compound; space group; system; experiment; functional; remark; result
Y2C2S; C2/c; helium interstitial defect (He_i); -; r2SCAN meta-GGA; -; "He binding energy (one added atom) -1.73 eV; ΔV_rel(He_i) 7.4 Å³; net cell magnetic moment change ΔM for one added He atom 0.00 μB"
perovskite potassium trifluorozincate; -; -; density 4.02 g/cm³ (perovskite); r2SCAN+rVV10; -; "density 4.10 g cm⁻³; energy relative to competing phases -25 meV/atom; energy of cohesion 3.93 eV per atom"
B3 zinc(II) oxide; -; -; ZnO (wurtzite, P63mc): formation enthalpy -350.5 kJ/mol (298.15 K); r2SCAN meta-GGA; -; ΔE_f -1.62 eV per atom
CdSn2As2; R-3m; -; -; r2SCAN+rVV10; -; "density 6.85 g cm⁻³; energy of cohesion 2.98 eV per atom; total density of states (TDOS) at E_F 0.26 per eV per atom"
UPtGa5; P4/mmm; -; band gap 0 eV (a metal, no gap); r2SCAN meta-GGA; -; computed VBM–CBM gap 0.00 eV
(101)-oriented SZO surface; Cmcm; -; -; r2SCAN+rVV10; the crystal distorts in a learned potential; "semi-local DFT ionization potential (IP) 6.41 eV; semilocal electron affinity χ = E_vac − E_C 2.30 eV"
SrSnO2; Pmmn; -; -; the RPA on parting layers (on PBEsol's orbitals, with r2SCAN+rVV10's spacing and relaxation); -; E_exf (RPA) 20.1 meV Å⁻²
CaMg5; P-62m; -; -; r2SCAN meta-GGA; -; "density 1.75 g cm⁻³; energy relative to competing phases 44 meV/atom; energy of cohesion 1.79 eV per atom; total density of states (TDOS) at E_F 0.49 per eV per atom"
Mn6FeZnN2; P4/mmm; -; -; r2SCAN meta-GGA; -; cell volume per atom 12.2 Å³ per atom
BaZn(BO3)F; P-6; -; -; HSE06 hybrid DFT; -; computed minimum vertical gap between the valence and conduction bands 6.15 eV
pyrochlore yttrium hafnate; Fd-3m; -; -; r2SCAN meta-GGA; -; magnetic moment per atom 0.00 μB/atom
CuPdTe4; P2/m; -; -; r2SCAN+rVV10; -; ΔE_f -0.18 eV per atom
(100)-oriented tau-Zr2Ni21B6 surface; -; spin polarisation off; -; r2SCAN meta-GGA; -; surface energy per unit area 2.71 J/m^2
Ti6Pt7Al16; Fm-3m; -; -; r2SCAN meta-GGA; -; ΔE_f -0.88 eV per atom
tricobalt boride; Pnma; -; ordered moment 1.116 μB (for Co, saturation magnetization), saturation moment per atom 0.833 μB (Fe3C type); r2SCAN meta-GGA; -; "largest atom-resolved magnetic moment 1.52 μB; J_s 1.34 T; Fermi-level spin polarization magnitude 62 %"
Co5O8; F-43m; -; -; r2SCAN meta-GGA; -; "density 5.58 g cm⁻³; energy relative to competing phases 59 meV/atom; energy of cohesion 4.78 eV per atom; total density of states (TDOS) at E_F 0.75 per eV per atom"
Pu2In; P63/mmc; -; -; r2SCAN meta-GGA; -; minimum swap energy ΔE_swap over pairs of unlike atoms 1.06 eV
(0001)-oriented Ti5CuBi3 surface; P63/mcm; -; -; r2SCAN+rVV10; -; work function 3.54 eV
ZnSiAsP; I212121; -; -; HSE06 hybrid DFT; -; "computed minimum vertical gap between the valence and conduction bands 1.86 eV; computed band gap including spin-orbit coupling 1.77 eV"
Ag3NiO6; P2/m; -; -; r2SCAN meta-GGA; -; "shear modulus 30 GPa; Young's modulus 83 GPa"
Ba3V2O7; I4/mmm; -; -; r2SCAN+U; -; cell volume per atom 14.0 Å³ per atom
orthorhombic calcium manganate; -; element: O, face: (1 0 0); -; r2SCAN meta-GGA; -; surface oxygen vacancy formation energy 2.12 eV
CaY2BeO5; Pnma; -; -; r2SCAN meta-GGA; -; optical dielectric constant calculated with r2SCAN 4.15
CaMg2Ni9; R-3m; (02-21) surface; -; the study of a molecule's splitting in DFT (r2SCAN, on a path from the gas that only a learned potential relaxed); on (02−21); r2SCAN E_act for surface dissociation of H2 (gas-phase initial state) 0 eV
V5GaC2; Immm; -; -; r2SCAN meta-GGA; -; surface energy γ of the lowest-energy face in its most stable termination at the carbon-rich limit 2.55 J/m^2
HfTi2P; Cmcm; -; -; r2SCAN meta-GGA; -; ΔE_f -0.94 eV per atom
fergusonite yttrium niobate; -; -; band gap 4.4 eV (transmittance), density 5.52 g/cm³; HSE06 hybrid DFT; -; "computed minimum vertical gap between the valence and conduction bands 5.45 eV; density 5.56 g cm⁻³; energy relative to competing phases -99 meV/atom"
(110)-oriented LaRhGe3 surface; I4mm; -; -; DFT (PBEsol); -; surface energy per unit area 1.25 J/m^2
MgTi4N5; Immm; -; -; r2SCAN meta-GGA; -; "elongation of the equilibrium crystal shape 1.02; equilibrium morphology flatness 1; area-weighted mean surface energy from the Wulff construction 1.41 J/m^2; ΔE_f (5 nm particle) -1.677 eV per atom; sphericity of the equilibrium crystal shape 0.81"
Gd12Ta3AsO28; C2/m; -; -; r2SCAN meta-GGA; -; ΔE_f -3.48 eV per atom
Y5In2O; Pnma; -; -; r2SCAN+rVV10; -; "shear modulus 34 GPa; Young's modulus 86 GPa"
LaPdPb; P-62m; -; -; r2SCAN meta-GGA; -; "density 10.01 g cm⁻³; energy relative to competing phases -59 meV/atom; energy of cohesion 4.48 eV per atom; total density of states (TDOS) at E_F 0.31 per eV per atom"